Calculated properties

orthorhombic GeIr in Pnma; DFT (LDA) (remark: doubtful: it includes the strain energy of another functional's geometry); heat of formation -0.34 eV/atom; vs observed: formation enthalpy -66.2 kJ/mol (by direct synthesis calorimetry)